Q: What does r²SCAN+U give for monoclinic Ca₃CoMnO₆ (C2/c, No. 15)?
A: The formation energy is -2.62 eV per atom.

Task: estimate the r²SCAN result for trigonal HfNbInC (P3̄m1, No. 164).
Answer: bulk modulus 154 GPa

Task: estimate the r²SCAN result for orthorhombic NiIn₅ (Pmma, No. 51).
Answer: volume 22.2 Å³ per atom

Q: What does r²SCAN give for orthorhombic ErHf₂Sn (Cmcm, No. 63)?
A: The formation energy is -0.25 eV per atom.

Q: What does r²SCAN give for the (110) face of orthorhombic LiAlTiO₄ (Imma, No. 74)?
A: The surface energy is 1.15 J/m².

Q: What does r²SCAN give for orthorhombic MgTi (Cmme, No. 67)?
A: The net magnetic moment is 0.00 μB per atom.

Q: What does r²SCAN+rVV10 give for orthorhombic Al₄SiC₄ (Pnma, No. 62)?
A: The net magnetic moment is 0.00 μB per atom.

Task: estimate the r²SCAN+U result for rhombohedral MgMnTi₂O₆ (R3, No. 146).
Answer: net magnetic moment 0.00 μB per atom

Q: What does r²SCAN give for the (100) face of tetragonal beryllium selenate (I4̄, No. 82)?
A: The ionization potential is 9.19 eV.

Task: estimate the r²SCAN+U result for BaFe2(P2O7)2 (P-1).
Answer: computed least direct gap 3.00 eV

Task: estimate the r²SCAN result for triclinic La₁₁V₁₂O₃₆ (P1, No. 1).
Answer: density 6.37 g/cm³, energy above competing phases 7 meV/atom and cohesive energy 6.67 eV/atom

Q: What does r²SCAN+rVV10 give for orthorhombic Rb₂CuTaSe₄ (Fddd, No. 70)?
A: The volume is 30.4 Å³ per atom.
In experiments on Rb2CuTaSe4 (Fddd), the volume is 31.01 Å³/atom (diffraction).

Q: What does r²SCAN+D4 give for monoclinic C₁₄S₄F₈ (P2₁/c, No. 14)?
A: The shear modulus is 4 GPa and the Young's modulus is 11 GPa.

Q: What does r²SCAN give for orthorhombic magnesium silicon nitride (Pna2₁, No. 33)?
A: The volume is 10.6 Å³ per atom.

Q: What does r²SCAN give for tetragonal RhPdSb (P4/nmm, No. 129)?
A: The formation energy is -0.46 eV per atom.

Task: estimate the r²SCAN result for the (110) face of orthorhombic Hf₂NbAl (Cmcm, No. 63).
Answer: work function 3.93 eV